DFT results

tetragonal SrCuAs (I4_1md, No. 109), neutral antisite Cu on the As sublattice, 54 atoms/cell by DFT (PBEsol) => electronic DOS in a window of about ±0.4 eV centered on the Fermi energy 0.289 states/eV per atom
Pt5NiGe3 (Cm), neutral Ge-on-Pt antisite (site 3 of 3), 27-atom cell by hybrid DFT (HSE06) => electronic DOS in a window of about ±0.4 eV centered on the Fermi energy 0.202 states/eV per atom
Ti2InN MAX phase, As incorporated on the In sublattice, As doping level: 12.5% by DFT (r2SCAN) => electronic DOS in a window of about ±0.4 eV centered on the Fermi energy 0.532 states/eV per atom
tetragonal SrCo2C2 (I4/mmm, No. 139), Mn incorporated on the Co sublattice, 1-in-10 replacement by mBEEF => electronic DOS in a window of about ±0.4 eV centered on the Fermi energy 0.344 states/eV per atom
Co (Fm-3m) by MS0 => electronic DOS in a window of about ±0.4 eV centered on the Fermi energy 0.692 states/eV per atom, spin polarization near the Fermi level -50.08 %, highest spin magnetic moment among all atomic sites 1.780 Bohr magnetons; vs experiment: Co (cubic close-packed (fcc), nanocrystalline, Fm-3m): ordered moment = 1.8 μB (film, 21.6 nm, for Co, 300 K, SQUID magnetometry)
AlB2-type NbB2 (P6/mmm, No. 191), Ru incorporated on the Nb sublattice, Ru doping level: 25% by DFT-LDA => electronic DOS in a window of about ±0.4 eV centered on the Fermi energy 0.323 states/eV per atom
Ti5TaSb2 (P-4m2) by optB88-vdW => electronic DOS in a window of about ±0.4 eV centered on the Fermi energy 1.392 states/eV per atom
tetragonal Y2Pt2Sn (P4/mbm, No. 127) by TM => electronic DOS in a window of about ±0.4 eV centered on the Fermi energy 0.531 states/eV per atom